Calculated properties

tantalum mononitride in #194 / r2SCAN / lowest optical phonon at the zone centre (negative if imaginary) 118.2 cm⁻¹
LiNbO3-type lithium tantalate, -2.4% (11-20) biaxial strain / PBEsol / mean electron effective mass 0.86 electron masses
HgBa₂CuO₄ (mercury barium copper oxide) in #123, +0.5% axial strain in the [100] direction / MACE-MPA-0 (machine-learned potential) / volume 19.0 Å³ per atom
ordered PbZr₀.₅Hf₀.₅O₃ in #99, +1% (001) biaxial strain / PBE / lattice constant a 4.197 Å / lattice constant c 8.452 Å / density 8.702 g/cm³ / mean distance to the nearest neighbour 2.163 Å / shortest distance from O to its first shell of neighbours 1.983 Å / longest distance from O to its first shell of neighbours 2.211 Å
purple plague (AuAl₂) / rSCAN / volume 18.2 Å³ per atom [expt.: volume = 18.00 Å³/atom (diffraction)]
Ni2GeSi in Pmn21, +1.5% biaxial strain in the (001) plane / PBE (remark: doubtful) / density of states within about 0.2 eV of the Fermi level 0.296 states/eV per atom / energy relative to the unstrained cell 3.742 meV/atom
Pt5InSi in P4/mmm / PBE / formation energy -0.53 eV per atom
NbTiMoN₃ (niobium titanium molybdenum nitride) in #38, +1.6% (001) biaxial strain / r2SCAN / calculated band gap 0.00 eV
AuCuCl₂ (gold copper chloride) in #123, in the AgCuCl₂ lattice / PBE (remark: doubtful) / density of states within about 0.2 eV of the Fermi level 0.198 states/eV per atom
LiMo3Se6 in P-3m1 / PBE+D3(BJ) / volume 18.3 Å³ per atom
PdSbI in #29, -4.5% (001) biaxial strain / r2SCAN+rVV10 / density of states within about 0.4 eV of the Fermi level 0.450 states/eV per atom
ordered GaAs₀.₄Sb₀.₆ in #160, -1.5% axial strain in the [0001] direction / r2SCAN+D3(BJ) / energy relative to the unstrained cell 2.318 meV/atom / uniaxial stress, positive in tension -1.799 GPa